Calculated properties

At the GGA-PBEsol level, tetragonal F1 H2 Mg1 Rb1 [P4/mmm] shows an electron effective mass of 0.39 m_e.

According to MACE-MPA-0 (machine-learned potential), monoclinic Lu1 Se4 Ta1 [P2/c] has a Voigt–Reuss–Hill shear modulus of 12.94 GPa, a VRH Young's modulus of 35.88 GPa, a Poisson's ratio (Voigt–Reuss–Hill average) of 0.387, a polycrystalline longitudinal sound velocity of 3.031 km s⁻¹, an isotropic aggregate VS of 1.302 km s⁻¹ and a Debye temperature ΘD from the average sound velocity of 151.1 K.

At the GGA-PBEsol level, tetragonal Ge1 V1 W1 [P4/nmm] shows a volume of 14.3 Å^3/atom.

At the GGA-PBEsol level, monoclinic Cu2 In2 S1 Se4 Zn1 [Cm] shows a lowest optical-branch frequency at the BZ center (negative for an imaginary mode) of 40.88 1/cm.

According to BEEF-vdW, MgScS2 [R-3m] has a volume of 18.0 Å^3/atom.

At the HSE level, tetragonal Ag1 C2 K1 [P4/mmm] (-2.25% (110) biaxial strain, out-of-plane dimension fixed) (remark: without LO-TO splitting) shows an ω_max(Γ) of 2114 1/cm. In the lab, unstrained Ag1 C2 K1 (P4/mmm) shows a highest zone-centre phonon of 1963 cm⁻¹ (Raman).

At the MACE-MPA-0 (machine-learned potential) level, tetragonal C1 Ge4 Si5 [I-4m2] shows a lowest optical-branch frequency at the BZ center (negative for an imaginary mode) of 72.59 1/cm.

According to GGA-PBEsol, NaPS3 [Immm] has a heat of formation of -0.55 eV per atom.